Compound	Space group	Case	measured	Theory	Result
ordered Sc0.5Ga0.5N	P3m1	+2% biaxial strain in the (0001) plane, other dimensions held	-	DFT-PBE	electron effective mass m* 0.20 m_0
alpha-GeTe	-	+2% biaxial strain in the (0001) plane	unstrained GeTe (Fm-3m): volume = 27.16 Å³/atom (diffraction)	PET-OMAD-S (machine-learned potential)	V/N 26.4 Å³/atom
A15 Zr3Au	Pm-3n	-	volume = 20.64 Å³/atom (diffraction)	r2SCAN+SOC	V/N 20.8 Å³/atom
Al3P2N	P3m1	-	-	DFT (LDA)	heat of formation -0.67 eV per atom
Be2Ge	Fm-3m	-	-	DFT-PBEsol	V/N 12.6 Å³/atom
fcc Al	-	-	volume = 16.60 Å³/atom (diffraction)	AM05	V/N 16.1 Å³/atom
ordered La3Al0.5In0.5N	Fm-3m	-	-	DFT (LDA)	density of states N(E) averaged over approximately E_F ± 0.4 eV 0.599 states/eV per atom
SrCd2Ga2	I4/mmm	-	-	DFT-PBEsol	density of states N(E) averaged over approximately E_F ± 0.2 eV 0.349 states/eV per atom; shear modulus (VRH average) 31.81 GPa; Young's modulus (Voigt–Reuss–Hill average) 79.75 GPa; elastic stiffness c11 100.6 GPa; elastic stiffness c12 16.78 GPa; elastic stiffness c13 38.83 GPa
Ir3Ni	P-6m2	-	-	DFT-PBEsol	elastic-constant Debye temperature T_D 368.1 K
RuIr	P4/mmm	on the lattice of NbIr	-	DFT-PBEsol	average nearest-neighbour interatomic distance 2.785 Å; mean Ru-site bond distance (CN = 12) 2.804 Å
rock-salt SrTe	Fm-3m	-	smallest direct gap = 3.6 eV (optical spectroscopy)	PBE0	calculated E_gap 3.20 eV
zinc-blende CdSe	F-43m	at 2 GPa	CdSe (sphalerite, F-43m) at ambient pressure: band gap = 1.7 eV (300 K, direct)	GW (G0W0@PBE)	calculated minimum direct band gap 1.375 eV